Calculated properties

1. BeSc$_{2}$P$_{2}$Te (space group P-6m2): r²SCAN (remark: doubtful: the cell is unstable against strain in DFT) elastic stiffness coefficient c$_{11}$ 92.94 GPa, elastic stiffness coefficient c$_{12}$ 40.74 GPa, elastic stiffness coefficient c$_{13}$ 46.15 GPa, elastic stiffness coefficient c$_{33}$ 140.2 GPa, elastic stiffness coefficient c$_{44}$ -10.64 GPa
2. SnPbGe$_{2}$ (space group Pmn2$_{1}$), -3% isotropic strain within the (001) plane: GGA-PBE average DOS within approximately ±0.2 eV of the Fermi level 0.122 states/eV per atom, ΔE vs. the undeformed cell 11.65 meV per atom, mean in-plane normal stress in the tension-positive convention -2.064 GPa
3. PbGeC$_{2}$ (space group P-4m2), +1% uniaxial strain parallel to [110]: GGA-PBEsol (remark: without LO-TO splitting) maximum zone-center phonon frequency (no LO-TO splitting) 628 cm^-1
4. CsLaTi$_{2}$Te$_{6}$ (space group P-6m2): r²SCAN average DOS within approximately ±0.2 eV of the Fermi level 0.472 states/eV per atom
5. GaAl$_{5}$N$_{3}$As$_{3}$ (space group P3m1): r²SCAN (remark: without LO-TO splitting) maximum zone-center phonon frequency (no LO-TO splitting) 738 cm^-1
6. Sc$_{2}$Ge$_{2}$Se$_{5}$ (space group P-3m1): HSE computed bandgap energy 1.2 eV
7. tetragonal PbTiO3 (space group P4mm): r²SCAN (remark: doubtful: it includes the strain energy of another functional's geometry) formation enthalpy -2.6 eV per atom [measured: formation enthalpy = -2.485 eV/atom (distorted CaTiO3 type, 298 K)]
8. double perovskite Ba$_{2}$YNbO$_{6}$: GGA-PBEsol computed bandgap energy 2.9 eV [measured: band gap = 3.8 eV (powder, diffuse reflectance)]
9. Ba$_{2}$SrTi$_{3}$O$_{9}$ (space group Cmmm), [100] axis strained by +2.4%, remaining dimensions unchanged: rigid-ion Morse (force field) ΔE vs. the undeformed cell 6.635 meV per atom, applied uniaxial stress (σ > 0 for tension) 6.860 GPa
10. Cd3ZnHgSeTe4 (space group C222): r²SCAN formation enthalpy -0.5 eV per atom
11. Sr2SnPbO6 (space group Pmm2): LDA formation enthalpy -2.3 eV per atom
12. La$_{3}$NbO$_{7}$ (space group Cmcm), [100] axis strained by +2.4%, remaining dimensions unchanged: r²SCAN (remark: doubtful) conduction-band effective mass 1.51 m_0
13. W$_{3}$SnS$_{5}$Se$_{3}$ (space group P3m1), -3% uniaxial strain parallel to [11-20]: PBE+D3(BJ) average lateral strain 0.739 %
14. GdYN2 (space group P-6m2): GGA-PBE magnetization M 1.8 μB per atom
15. MgCuPBr (space group P4/mmm): LDA formation enthalpy -0.3 eV per atom
16. WSeTe, 2D sheet: WC (remark: doubtful) CBM depth below vacuum 3.9 eV
17. NaCl-type NaBr: r²SCAN formation enthalpy -1.9 eV per atom [measured: formation enthalpy = -361 kJ/mol (compiled standard enthalpy)]
18. Mg14SnSb (space group Amm2), +1.2% biaxial strain in the (001) plane: GGA-PBEsol mean atomic volume 23 A^3/atom
19. W$_{2}$O$_{3}$Se$_{3}$ (space group Cmm2): PET-MAD-S 1.6 (machine-learned potential) (remark: without LO-TO splitting) maximum zone-center phonon frequency (no LO-TO splitting) 1001 cm^-1
20. spinel ZnCr$_{2}$S$_{4}$ (space group Fd-3m): MACE-MPA-0 (machine-learned potential) mean atomic volume 18 A^3/atom [measured: volume = 17.72 Å³/atom (diffraction)]
21. MnAl (space group Pm-3m): BLYP magnetization M 0.9 μB per atom
22. ZnSe, sheet: HSE computed bandgap energy 0.9 eV
23. Sr$_{2}$TiNbO$_{6}$ (space group P4/mmm): SevenNet-l3i5 (machine-learned potential) bulk modulus B$_{0}$ 164 GPa
24. Tm$_{2}$Fe$_{3}$Al$_{9}$ (space group Cmcm): GGA-PBE mean atomic volume 16 A^3/atom
25. pyrite-type SnO2 (space group Pa-3): rigid-ion Morse (force field) (remark: without LO-TO splitting) maximum zone-center phonon frequency (no LO-TO splitting) 774 cm^-1 [measured: SnO2 (rutile (cassiterite), P42/mnm): highest zone-centre phonon = 773 cm⁻¹ (Raman)]
26. Sr$_{2}$IrNiO$_{6}$ (space group I4/m), under 12 GPa pressure: optB88-vdW DOS(E$_{F}$) 0.464 states/eV per atom, spin polarization ratio near the Fermi energy 24.27 %, maximum spin magnetic moment on a single atom 1.537 μB
27. Nb2Ru3Ag (space group R-3m): PET-OMat-S (machine-learned potential) elastic stiffness coefficient c$_{44}$ 77.45 GPa, Poisson's ratio (Hill) 0.337, polycrystalline P-wave velocity 5.577 km s⁻¹, polycrystalline transverse sound velocity 2.762 km s⁻¹, elastic Debye temperature θ$_{D}$ 365.3 K
28. zinc-blende GaP, +1% uniaxial strain parallel to [110]: r²SCAN computed smallest direct gap 2.263 eV [measured: unstrained GaP (F-43m): smallest direct gap = 2.78 eV (298 K, at zone centre)]
29. TaNb$_{2}$C$_{3}$ (space group R32), -1.5% uniaxial strain parallel to [0001]: GGA-PBEsol average DOS within approximately ±0.2 eV of the Fermi level 0.796 states/eV per atom, ΔE vs. the undeformed cell 5.629 meV per atom, applied uniaxial stress (σ > 0 for tension) -10.53 GPa
30. PtNi$_{3}$Si$_{4}$ (space group R3): GGA-PBEsol average DOS within approximately ±0.2 eV of the Fermi level 0.399 states/eV per atom
31. Ba$_{2}$ZrPbO$_{6}$ (space group P4/mmm): GGA-PBE (remark: doubtful: the gap is so narrow that the bands may be inverted) conduction-band effective mass 0.18 m_0
32. Ni$_{4}$CuIn$_{5}$ (space group P4/m): vdW-DF average DOS within approximately ±0.2 eV of the Fermi level 0.399 states/eV per atom